Computed values

Task: estimate the DFT-LDA result for Hf3TiO8 (Amm2) (on the lattice of Hf3ZrO8) (remark: doubtful).
Answer: mh* (harmonic average over directions) 1.510 mₑ

Task: estimate the EAM (force field) result for PtCuAl (#156) (remark: doubtful: it relaxed to a cell whose proportions differ from the given one's by over 8%).
Answer: bulk modulus B0 148 GPa

Task: estimate the GGA-PBEsol result for Hf₄CoIr₃Sb₄ (#215) (+3% strain applied along the [111] axis).
Answer: mean atomic volume 20.1 Å³ per atom

Task: estimate the r2SCAN+rVV10 result for Hf2SnGeO8 (Immm).
Answer: average electron effective mass 0.37 mₑ

Task: estimate the BLYP result for NbRuCo₃Cu₃ (#115).
Answer: magnetization M 0.45 Bohr magnetons per atom

Q: What does GGA-PBEsol give for MgGeN₂ (#122) (remark: without LO-TO splitting)?
A: The highest-frequency Γ mode without LO–TO splitting is 736 cm⁻¹.

Q: What does revPBE give for cubic perovskite AgTaO₃?
A: The mh* (harmonic average over directions) is 1.636 mₑ.

Q: What does r²SCAN give for Sc₅GaN₆ (#156) (in the In₅GaN₆ lattice)?
A: The mean nearest-neighbor separation is 2.105 Å and the ⟨dNN⟩ (Sc site, 4-fold coordination) is 2.145 Å.

Task: estimate the GGA-PBEsol result for Sc₂InGaY₂N₆ (#5).
Answer: average electron effective mass 0.41 mₑ

Task: estimate the GGA-PBE result for L12 Fe₃Ga (#221).
Answer: density of states within about 0.2 eV of the Fermi energy 0.496 states/eV per atom, ⟨vF⟩ 2.709 10⁵ m/s, near-EF spin polarization -14.45 % and maximum local spin moment 2.355 μB
Experimentally, Fe3Ga (Fm-3m) has an ordered moment of 2.5 μB (for Fe).

Q: What does HSE06@PBE give for AlGa2P3 (I-4m2) (+1% biaxial strain in the (001) plane)?
A: The calculated min. direct gap is 2.341 eV.

Q: What does GGA-PBE give for ordered Ta₀.₅Nb₀.₅O₂ (#65) (under 9 GPa)?
A: The mean atomic volume is 11.7 Å³ per atom.

Q: What does PET-OMat-S (machine-learned potential) give for TaCuIrCo (#47) (remark: without LO-TO splitting)?
A: The highest-frequency Γ mode without LO–TO splitting is 240 cm⁻¹.

Q: What does DFT-LDA give for InGaP2 (R3m) (on the lattice of InGaAs2)?
A: The modulus of rigidity (Hill average) is 36.84 GPa, the Hill-averaged Young's modulus is 86.25 GPa, the c11 is 94.98 GPa, the c12 is 19.06 GPa, the c13 is 14.08 GPa and the c33 is 108.5 GPa.

Q: What does GGA-PBE give for TiSi₂O₆ (#5)?
A: The mean atomic volume is 15.4 Å³ per atom.

Task: estimate the GGA-PBEsol result for Pb₂SnTiO₆ (#160).
Answer: mh* (harmonic average over directions) 0.737 mₑ

Q: What does GGA-PBEsol give for ordered In₀.₅Ga₀.₅Sb (#8) ((100) biaxial strain, ε = +2.4%)?
A: The mean atomic volume is 32.6 Å³ per atom.

Q: What does GGA-PBEsol give for Mg₂ZnO₃ (#47) (under 6 GPa)?
A: The calculated E_gap is 2.51 eV.

Q: What does rigid-ion Morse (force field) give for Ba₂TiZrO₆ (#123) (+2% uniaxial deformation along [100], cell otherwise fixed)?
A: The strain energy is 5.071 meV atom⁻¹ and the uniaxial tensile stress (negative in compression) is 5.795 GPa.

Q: What does r²SCAN give for ZnNi₂O₄ (#88)?
A: The density of states within about 0.4 eV of the Fermi energy is 0.440 states/eV per atom, the near-EF spin polarization is 99.96 % and the maximum local spin moment is 0.947 μB.

Task: estimate the HSEsol result for Ga₂AlSbAs₂ (#156) (-2% strain applied along the [112̄0] axis) (remark: doubtful: the step to a band edge, which was taken from another method's bands, may not hold here).
Answer: calculated E_gap 0.00 eV

Q: What does GGA-PBE give for V₄Fe₄Ga₇ (#139)?
A: The maximum local spin moment is 1.760 μB.

Task: estimate the GGA-PBEsol result for CdPO3 (R3).
Answer: unit cell dimension a 5.584 Å, unit-cell parameter c 18.41 Å, theoretical density 3.834 g cm⁻³, mean nearest-neighbor separation 1.693 Å, shortest center-to-vertex distance in the O coordination polyhedron 1.494 Å and distance from oxygen to the furthest atom in its first coordination sphere 1.624 Å

Task: estimate the r2SCAN+D3(BJ) result for Bi₂O₃ (#227).
Answer: theoretical density 8.848 g cm⁻³, mean nearest-neighbor separation 2.117 Å and ⟨dNN⟩ (Bi site, 3-fold coordination) 2.117 Å
In the lab, Bi2O3 (P21/c) shows a density of 9.33 g/cm³ (296.45 K).

Q: What does GGA-PBEsol give for AlInGa₂O₆ (#164) ((0001) biaxial strain, ε = -0.5%)?
A: The strain perpendicular to the (0001) plane is 0.402 %.

Q: What does r²SCAN give for Ba3NAs (Pm-3m) (remark: without LO-TO splitting)?
A: The highest-frequency Γ mode without LO–TO splitting is 117 cm⁻¹.

Q: What does GGA-PBE give for t-ZrO₂ (under 2 GPa)?
A: The calculated min. direct gap is 4.125 eV.
In experiments on ZrO2 (tetragonal, P42/nmc), the smallest direct gap is 5.87 eV (film, nanostructure, 5 nm layers in Al2O3 nanolaminate, Al2O3 absorption subtracted, optical transmission and reflection).

Q: What does GGA-PBE give for AlPb2TaO6 (Amm2)?
A: The softest optical mode frequency at q = 0 (negative if unstable) is 26.76 cm⁻¹.

Q: What does rev-vdW-DF2 give for klockmannite CuSe (P63/mmc)?
A: The heat of formation is -0.11 eV/atom.
Experiment gives it a formation enthalpy of -41 kJ/mol (298 K, thermochemical tables).

Task: estimate the MACE-MPA-0 (machine-learned potential) result for Ga₂AlP₂As (#156).
Answer: modulus of rigidity (Hill average) 41.71 GPa, Hill-averaged Young's modulus 107.1 GPa, c11 147.0 GPa, c12 55.83 GPa, c13 46.28 GPa and c33 151.2 GPa

Q: What does GGA-PBEsol give for Mg₂AgSn₂ (#141) ((100) plane strained biaxially by +2.25%, remaining dimensions unchanged)?
A: The density of states within about 0.2 eV of the Fermi energy is 0.434 states/eV per atom and the half-trace of the in-plane stress tensor (compression negative) is 2.412 GPa.

Q: What does r²SCAN give for a free-standing 2D crystal of ordered InTe₀.₅Se₀.₅ (biaxial strain ε∥ = +1.5%)?
A: The strain energy is 3.408 meV atom⁻¹ and the mean in-plane 2D stress (positive = tensile) is 0.926 N/m.